First-principles data

Formula, Space group, System, Functional, Remark, Electron-phonon resistivity at 300 K [micro-ohm cm], lab value
B2 MgLa, -, "[001] axis strained by +2%, remaining dimensions unchanged", r2SCAN, -, 64.4, -
rhombohedral tantalum niobium molybdenum carbide TaNbMoC₂, "R3m, #160", -, PBEsol, -, 23.5, -
cubic rhenium(VI) oxide, "Pm-3m, #221", -, r2SCAN, doubtful, 5.7, resistivity = 10 μΩ cm (300 K)
hexagonal indium silver antimonide InAg₂Sb, "P-6m2, #187", -, PBEsol, -, 15.1, -
hexagonal niobium(III) nitride, "P-62m, #189", -, r2SCAN, -, 14.5, "NbN (fcc, Fm-3m): resistivity = 78 μΩ cm"
Ta2MoN3, P-6m2, -, PBEsol, doubtful, 73.8, -
C15 ZrW₂, -, +1% biaxial (110) strain at constant perpendicular cell length, PBEsol, -, 12.3, -
rock-salt ScS, Fm-3m, +0.8% uniaxial strain along [001], r2SCAN, -, 36.6, unstrained ScS (Fm-3m): resistivity = 20 μΩ cm (300 K)
hcp zinc metal, "P6₃/mmc, #194", -, PBEsol, -, 5.6, "resistivity = 5.8 μΩ cm (293 K, bulk metal)"
VTiSi4, F222, -, PBEsol, -, 14.2, -
cubic copper, "Fm-3m, #225", -1.6% (001) biaxial strain, PBEsol, -, 1.6, "unstrained Cu (fcc, Fm-3m): resistivity = 1.72 μΩ cm (293 K)"
hexagonal intermetallic AlCu₃, "P-6m2, #187", at the lattice parameters of NiCu₃, PBEsol, -, 2.5, -